- CsPd3HgO2 (space group R-3m): DFT (r2SCAN) volume 25 Å³/atom
- NaAgIn4Pb (space group P4/nmm): r2SCAN+rVV10 volume 25 Å³/atom
- CaZnC3 (space group P6/mmm): DFT (PBEsol) volume 14 Å³/atom
- CaMgS2 (space group R-3m), NSP calculation: DFT (r2SCAN) volume 20 Å³/atom
- Na2ThTi3O9 (space group Pnma): DFT (r2SCAN) volume 11 Å³/atom
- La2ZnO2Te2 (space group P-4m2): DFT (r2SCAN) volume 24 Å³/atom
- TiVH3 (space group P4/nmm): DFT (r2SCAN) volume 7 Å³/atom
- KSbF6 (space group R-3): r2SCAN+rVV10 volume 14 Å³/atom
- CsRbAu (space group Cmcm): DFT (PBEsol) volume 51 Å³/atom
- CuAuH2S2 (space group P2/c): r2SCAN+D4 volume 16 Å³/atom
- Li2PdAs (space group F-43m): DFT (r2SCAN) volume 14 Å³/atom
- BaPtSi (space group P2_13): DFT (r2SCAN) volume 25 Å³/atom
- RbIr4Si3 (space group P4/mmm): DFT (r2SCAN) volume 19 Å³/atom
- BiGaSe3 (space group Cm): r2SCAN+rVV10 volume 28 Å³/atom
- YGaO (space group Cmcm): r2SCAN+rVV10 volume 18 Å³/atom
- NaLiV2O6 (space group C2/c): DFT (r2SCAN) volume 12 Å³/atom; vs experimental value: volume = 13.27 Å³/atom (diffraction)
- Li2Ag3 (space group R-3m): DFT (r2SCAN) volume 16 Å³/atom
- Ti3B2N2 (space group R-3m): DFT (PBE) volume 9 Å³/atom
- Tl2CdAs2Te5 (space group R3m): r2SCANh volume 32 Å³/atom
- ScTa2C2 (space group R-3m): DFT (r2SCAN) volume 13 Å³/atom
- ZrP2O7 (space group R-3): vdW-DF3-opt2 volume 16 Å³/atom; vs experimental value: ZrP2O7 (Pbca): volume = 14.01 Å³/atom (diffraction)
- Sc2Se3 (space group R3m): DFT (r2SCAN) volume 24 Å³/atom
- h-BN: r2SCAN+D4 volume 9 Å³/atom; vs experimental value: volume = 9.04 Å³/atom (diffraction)
- AlP2 (space group Pa-3): DFT (r2SCAN) volume 18 Å³/atom
- Mg2SnSe4 (space group Pnma): hybrid DFT (HSE06) volume 25 Å³/atom
- cotunnite-type ZrO2 (space group Pnma): DFT (r2SCAN) volume 10 Å³/atom; vs experimental value: ZrO2 (P21/c): volume = 11.72 Å³/atom (diffraction)
- NaCoO2 (space group P6_3/mmc): r2SCAN+U volume 9 Å³/atom
- CsAgSi2Cl6 (space group Fm-3m): r2SCAN+rVV10 volume 25 Å³/atom
- Li2Al3 (space group I4_1/amd): DFT (r2SCAN) volume 18 Å³/atom
- LuIrGe (space group Pnma): DFT (r2SCAN) volume 18 Å³/atom; vs experimental value: volume = 17.65 Å³/atom (diffraction)
- Li2PdAg2 (space group I4/mmm): DFT (r2SCAN) volume 15 Å³/atom
- OsPd6Pt9P2 (space group C2/m): DFT (r2SCAN) volume 15 Å³/atom